Simulation summary

rock-salt AlN by PW91 -> computed band gap 4.46 eV [expt.: AlN (wurtzite, P63mc): band gap 6.0 eV (300 K)]
hexagonal ordered YIn₀.₅Ga₀.₅O₃ [#187] by DFT (LDA) -> electron effective mass 0.36 mₑ
hexagonal ordered ScRuAs₀.₅P₀.₅ [#174] by DFT-PBE (remark: doubtful: it includes the strain energy of another functional's geometry) -> formation energy from the elements -1.00 eV atom⁻¹
tetragonal Ba₂FeSnO₆ [#123] by DFT-r2SCAN (remark: doubtful: it includes the strain energy of another functional's geometry) -> formation energy from the elements -2.32 eV atom⁻¹
cubic MnGa₄ [#229] by DFT-r2SCAN (remark: doubtful) -> DOS near E_F (about ±0.4 eV) 0.234 states/eV per atom
rhombohedral Y₂Sc₂InN₅ [#160] by PET-OMat-S (machine-learned potential) (remark: without LO-TO splitting) -> top zone-centre optical mode 586 1/cm
GaAl3N4 [P-43m] by SevenNet-l3i5 (machine-learned potential) -> bulk modulus K 189 GPa
4H-ZnS [P63mc] by DFT-r2SCAN -> directionally averaged hole effective mass (harmonic mean) 0.438 mₑ [expt.: ZnS (phase not stated): hole mass 0.58 m_e (300 K, zincblende and wurtzite not distinguished)]
monoclinic ordered Mg₀.₂₅Zn₀.₇₅S₀.₅Se₀.₅ [#6], sheared by +2.4% between the [001] and [100] axes by RPBE -> computed band gap 1.69 eV
trigonal LuInGa₂O₆ [#164] by DFT-PBE -> electron effective mass 0.25 mₑ
monoclinic ordered SnS₀.₂₅Se₀.₂₅Te₀.₅ [#6] by DFT (LDA) (remark: doubtful) -> electron effective mass 0.11 mₑ
YSc4GaN6 [Cmmm], +0.8% biaxial strain in the (010) plane by DFT-r2SCAN -> E_strain 1.795 meV/atom, mean in-plane normal stress in the tension-positive convention 3.000 GPa
orthorhombic Ge₂ScGa₃S₈ [#21] by DFT-PBE -> volume 19.7 A^3/atom
MoCo2 [Fd-3m] by r2SCAN+rVV10 (remark: doubtful) -> volume 12.2 A^3/atom
hexagonal NaFeAs₃O₉ [#188] by PBE+U -> maximum atom-resolved spin moment 3.760 μ_B
rhombohedral SrFe₂ZrO₆ [#155] by DFT-r2SCAN -> net magnetic moment μ 0.00 μB/atom
cubic LiZnN [#216], (110) in-plane biaxial strain of +1.6%, no out-of-plane cell relaxation by DFT-PBEsol -> wavenumber of the lowest-lying optical phonon at the Brillouin zone centre (negative if imaginary) 308.6 1/cm
NbN [P-62m] by DFT (LDA) -> formation energy from the elements -1.52 eV atom⁻¹ [expt.: NbN (phase not stated): formation enthalpy -236.4 kJ/mol, or -1.225 eV/atom (298.15 K)]
hcp Ag, biaxial ε_∥ = -2%, (0001) plane by revPBE+D3(BJ) (remark: doubtful) -> E_strain 10.40 meV/atom
hexagonal H₄NF [#186], (0001) in-plane biaxial strain of +1%, no out-of-plane cell relaxation by DFT (LDA) -> static dielectric constant ε_0 3.9
tetragonal TiZrCN [#123], +3% uniaxial deformation along [100], cell otherwise fixed by SevenNet-0 (machine-learned potential) -> wavenumber of the lowest-lying optical phonon at the Brillouin zone centre (negative if imaginary) 126.5 1/cm
Ca4GaSb [R-3m] by PET-MAD-S 1.6 (machine-learned potential) -> arithmetic mean of the Voigt and Reuss shear moduli 16.36 GPa, E_Hill 41.89 GPa, c11 50.61 GPa, c12 21.29 GPa, c13 22.90 GPa, c33 50.91 GPa
cubic SrZrO3 [Pm-3m] by PET-OMat-S (machine-learned potential) -> bulk modulus K 152 GPa [expt.: SrZrO3 (Pnma): bulk modulus 157 GPa (powder, quoted from McKnight et al. and Knight and Bull)]
monoclinic ordered W₀.₅Mo₀.₅Se₁.₇₅Te₀.₂₅ [#6], biaxial ε_∥ = +0.75%, (100) plane by rev-vdW-DF2 -> computed band gap 0.81 eV
Bi2WO6 [Aea2], +1.6% uniaxial strain along [001] by DFT-PBEsol -> volume 13.9 A^3/atom [expt.: unstrained Bi2WO6 (Pca21): volume 13.53 Å³/atom (296 K, diffraction)]
Al3NP2 [P3m1], on the lattice of Ga3NP2 by PET-OMat-S (machine-learned potential) -> bulk modulus K 84 GPa
monoclinic LaYO₃ [#12], biaxial ε_∥ = -2%, (001) plane by PW91 -> computed band gap 3.85 eV
tetragonal La₆AlPb [#123] by DFT-PBEsol -> volume 30.0 A^3/atom
tetragonal FeCo₆Pt₇ [#123], P = 5 GPa by DFT-PBE -> lattice parameter a 2.682 Å, unit-cell parameter c 25.91 Å, mass per unit volume 15.81 g/cm^3, average nearest-neighbour interatomic distance 2.648 Å, distance from platinum to the closest atom in its first coordination shell 2.644 Å, longest Pt bond length in the first coordination shell 2.682 Å
trigonal ordered CdSe₀.₅Te₀.₅ [#156] by LDA (VWN) (remark: doubtful: the gap is so narrow that the bands may be crossed or inverted) -> computed smallest valence-to-conduction band gap at the same k-point 0.018 eV
rhombohedral AuSbSSe [#160] by PBE+D3(BJ) -> formation energy from the elements 0.07 eV atom⁻¹
trigonal ordered InP₀.₅Sb₀.₅ [#156] by DFT-PBE -> wavenumber of the lowest-lying optical phonon at the Brillouin zone centre (negative if imaginary) 37.79 1/cm